Computed values

Task: estimate the r2SCAN result for ScHfAu4Si2 (space group Amm2) (-0.8% biaxial strain in the (001) plane).
Answer: unit-cell edge length a 6.929 Å, unit-cell parameter b 3.995 Å, c 9.993 Å, crystal density 12.82 g/cc, ⟨dNN⟩ 2.605 Å and shortest Si nearest-neighbour distance 2.526 Å

Q: What does HSE06+D3 give for triclinic C8H12S4 (space group P-1, #2)?
A: The unit-cell edge length a is 6.636 Å, the unit-cell parameter b is 6.774 Å, the c is 6.952 Å, the crystal density is 1.433 g/cc, the ⟨dNN⟩ is 1.247 Å and the shortest S nearest-neighbour distance is 1.353 Å.

Task: estimate the HSE06+D3 result for tetragonal carbon diselenide (CSe2) (space group P4_2/mnm, #136) (at 3 GPa, starting from the P42/mnm structure).
Answer: unit-cell edge length a 5.094 Å, c 5.725 Å, crystal density 3.799 g/cc, ⟨dNN⟩ 1.680 Å and closest interatomic contact involving carbon 1.680 Å

Task: estimate the r2SCAN result for orthorhombic lanthanum ferrite (LaFeO3) (space group Imma, #74).
Answer: unit-cell edge length a 5.538 Å, unit-cell parameter b 7.870 Å, c 5.607 Å, crystal density 6.598 g/cc, ⟨dNN⟩ 2.082 Å and shortest La nearest-neighbour distance 2.370 Å
Experimentally, LaFeO3 (orthorhombic perovskite, Pbnm, Pnma) has a density of 6.705 g/cm³ (powder, XRD Rietveld refinement).

Task: estimate the HSE06 result for tetragonal AgK5O2Se (space group P4/mmm, #123) (under uniaxial strain of -1% in the [001] direction).
Answer: unit-cell edge length a 5.294 Å, c 9.176 Å, crystal density 2.675 g/cc, ⟨dNN⟩ 2.527 Å, shortest O nearest-neighbour distance 2.005 Å and distance from oxygen to the furthest atom in its first coordination sphere 2.005 Å

Q: What does r2SCAN give for monoclinic Mo2O8TaW (space group P2/m, #10)?
A: The unit-cell edge length a is 4.942 Å, the unit-cell parameter b is 2.769 Å, the c is 9.869 Å, the crystal density is 8.418 g/cc, the ⟨dNN⟩ is 1.982 Å and the lattice angle β of the conventional cell is 90.02 °.

Task: estimate the PBE result for Mn21B6As2 (space group Fm-3m).
Answer: unit-cell edge length a 10.55 Å

Q: What does r2SCAN give for W5Ag3 (space group Cmm2)?
A: The unit-cell edge length a is 3.145 Å, the unit-cell parameter b is 4.442 Å, the c is 18.71 Å, the crystal density is 15.79 g/cc and the ⟨dNN⟩ is 2.721 Å.

Q: What does r2SCAN give for hexagonal B6Hf2Nb (space group P6/mmm, #191)?
A: The unit-cell edge length a is 5.406 Å, the c is 3.426 Å, the crystal density is 9.861 g/cc and the ⟨dNN⟩ is 2.026 Å.

Task: estimate the r2SCAN result for orthorhombic Ag3CuLaSi2 (space group Amm2, #38) (-1.5% biaxial strain parallel to (001)).
Answer: unit-cell edge length a 4.138 Å, unit-cell parameter b 4.251 Å, c 14.34 Å, crystal density 7.668 g/cc, ⟨dNN⟩ 2.583 Å and shortest Ag nearest-neighbour distance 2.520 Å

Task: estimate the r2SCAN result for tetragonal Ag6GeO8S (space group I4_1/amd, #141).
Answer: unit-cell edge length a 6.975 Å, c 18.30 Å, crystal density 6.564 g/cc and ⟨dNN⟩ 1.861 Å
Experimentally, Ag6GeO8S (I41/amd) has a = 7.149, c = 18.063 Å (diffraction).

Task: estimate the HSE06 result for PbZn3SSe3 (space group Pmm2) (+1.5% uniaxial strain along [010]).
Answer: unit-cell edge length a 4.055 Å, unit-cell parameter b 8.986 Å, c 5.627 Å, crystal density 5.444 g/cc, ⟨dNN⟩ 2.505 Å and shortest Zn nearest-neighbour distance 2.401 Å